Simulation summary

Formula	Symmetry	Case	expt.	Method	Remark	Result
cubic ordered Ta0.5Nb0.5Mo	Fm-3m, No. 225	-	-	PET-OMat-S (machine-learned potential)	without LO-TO splitting	highest zone-center phonon 241 cm⁻¹
Si2GeSn	P-4m2	+2% biaxial strain in the (001) plane	-	GGA-PBEsol	-	elastic constant C44 53.88 GPa; energy relative to the unstrained cell 6.890 meV/atom; mean in-plane stress, positive in tension 2.213 GPa; Poisson's ratio (Hill average) 0.219; longitudinal speed of sound in a polycrystal 5.324 km/s; transverse speed of sound in a polycrystal 3.192 km/s
hexagonal NbZrRuC	P-6m2, No. 187	-	-	GGA-PBEsol	-	elastic constant C33 416.3 GPa; elastic constant C44 55.92 GPa; Poisson's ratio (Hill average) 0.326; longitudinal speed of sound in a polycrystal 6.253 km/s; transverse speed of sound in a polycrystal 3.174 km/s; elastic Debye temperature 436.7 K
trigonal MgCdHgS3	P3m1, No. 156	-	-	PBE0@PBE	-	calculated smallest direct gap 2.415 eV
trigonal TiWN	P3m1, No. 156	-	-	PET-OMat-S (machine-learned potential)	-	lowest optical phonon at the zone centre (negative if imaginary) 145.8 cm⁻¹
GaBP2	P-4m2	+2% biaxial strain in the (001) plane	-	mBJ	-	calculated smallest direct gap 1.473 eV
Ge3Si	P-4m2	+3% biaxial strain in the (001) plane	-	MACE-MPA-0 (machine-learned potential)	-	energy relative to the unstrained cell 14.23 meV/atom; mean in-plane stress, positive in tension 3.217 GPa
TaSiC2	P3m1	-	-	GGA-PBEsol	-	density of states within about 0.2 eV of the Fermi level 0.512 states/eV per atom; mean Fermi velocity 3.210 10⁵ m/s; shear modulus (Hill average) 100.1 GPa; Young's modulus (Hill average) 258.8 GPa; elastic constant C11 376.9 GPa; elastic constant C12 125.2 GPa
trigonal SrMg2Si2	P-3m1, No. 164	-	-	PET-OMAD-S (machine-learned potential)	-	formation energy -0.06 eV per atom
trigonal YScGaN3	P3m1, No. 156	-1.5% biaxial strain in the (0001) plane	-	mBJ	-	hole mass (harmonic mean over directions) 0.761 m_e
LiAg	P4/nmm	2 + 2 superlattice	LiAg (Pm-3m): volume 15.90 Å³/atom (diffraction)	GGA-PBE	-	volume 17.1 Å³ per atom
B2 TaMo	-	-	-	optB88-vdW	-	volume 16.8 Å³ per atom
cubic Zr3TaC4	Pm-3m, No. 221	-	-	GGA-PBE	-	calculated band gap 0.00 eV
hexagonal NiAl	P-6m2, No. 187	on the lattice of AgAl	-	r²SCAN	-	density of states within about 0.2 eV of the Fermi level 0.605 states/eV per atom; mean Fermi velocity 4.545 10⁵ m/s; largest spin moment on one atom 0.000 μB
hexagonal MoSb	P-6m2, No. 187	-	-	WC	-	calculated band gap 0.00 eV
B20 FeSi	-	at 16 GPa	FeSi (P213) at ambient pressure: smallest direct gap 0.08 eV (single crystal, 4.2 K, infrared reflectivity and THz spectroscopy)	PBE0	doubtful	calculated smallest direct gap 1.840 eV
ZrTa2C3	I4/mmm	-	-	GGA-PBEsol	-	formation energy -0.77 eV per atom
sphalerite (ZnS)	-	-1.5% biaxial strain in the (001) plane	unstrained ZnS (zincblende, F-43m): electron mass 0.34 m_e (average mass at zone centre)	r²SCAN	-	electron effective mass 0.20 electron masses
alpha′-Ag3In	Pm-3m	-	-	r²SCAN	-	density of states within about 0.2 eV of the Fermi level 0.283 states/eV per atom; mean Fermi velocity 12.99 10⁵ m/s; Drude plasma energy (mean over directions) 8.566 eV; resistivity times mean free path, ρλ (mean over directions) 9.162 10⁻¹⁶ Ω m²
rhombohedral CdCS3	R-3c, No. 167	-	-	SevenNet-l3i5 (machine-learned potential)	-	lowest optical phonon at the zone centre (negative if imaginary) -25.94 cm⁻¹
delafossite ScCuO2	R-3m	-	volume 12.75 Å³/atom (diffraction)	GGA-PBEsol	-	volume 12.6 Å³ per atom
orthorhombic CdSe	Cmc2_1, No. 36	-	CdSe (P63mc): density 5.74 g/cm³ (300 K)	GGA-PBEsol	-	lattice constant a 4.310 Å; lattice constant b 7.459 Å; lattice constant c 7.031 Å; density 5.624 g/cm³; mean distance to the nearest neighbour 2.636 Å; mean distance from Cd to its 4 nearest neighbours 2.638 Å
γ-MoC	-	at 15 GPa	MoC (hexagonal) at ambient pressure: resistivity 50 μΩ cm	r²SCAN	-	phonon-limited resistivity at 300 K 7.1 μΩ cm
tetragonal ordered Sc0.5In0.5N	P-4m2, No. 115	-1% biaxial strain in the (001) plane	-	GGA-PBEsol	-	hole mass (harmonic mean over directions) 1.063 m_e; shear modulus (Hill average) 42.86 GPa; Young's modulus (Hill average) 117.1 GPa; elastic constant C11 238.1 GPa; elastic constant C12 75.61 GPa
chalcopyrite AgAlTe2	-	-	-	r²SCAN+rVV10	-	electron effective mass 0.13 electron masses
Y2ScInN4	R-3m	-	-	PET-OMat-S (machine-learned potential)	-	bulk modulus 163 GPa
cubic AgCu2Ge	Fm-3m, No. 225	-	-	PET-OMat-S (machine-learned potential)	-	volume 14.6 Å³ per atom
D022 TiAl3	-	-	a = 3.854, c = 8.584 Å (DO22, powder diffraction), density 3.4 g/cm³	GGA-PBEsol	-	lattice constant a 3.817 Å; lattice constant c 8.546 Å; density 3.436 g/cm³; mean distance to the nearest neighbour 2.699 Å; shortest distance from Al to its first shell of neighbours 2.699 Å; longest distance from Al to its first shell of neighbours 2.865 Å
GeSi3	P3m1	-3% biaxial strain in the (0001) plane, other dimensions held	-	GFN1-xTB (tight binding)	-	calculated smallest direct gap 0.713 eV
Cu3Au-type Pt3Sn	-	-	volume 16.00 Å³/atom (diffraction)	GGA-PBEsol	-	volume 16.1 Å³ per atom
rock salt TiC	Fm-3m, No. 225	-	a = 4.32 Å, density 4.902 g/cm³ (pycnometer)	GGA-PBEsol	-	lattice constant a 4.293 Å; density 5.026 g/cm³; mean distance to the nearest neighbour 2.147 Å; shortest distance from Ti to its first shell of neighbours 2.147 Å; longest distance from Ti to its first shell of neighbours 2.147 Å
tetragonal B2AsBi	P-4m2, No. 115	-	-	GW (G0W0 from PBE)	-	calculated band gap 0.79 eV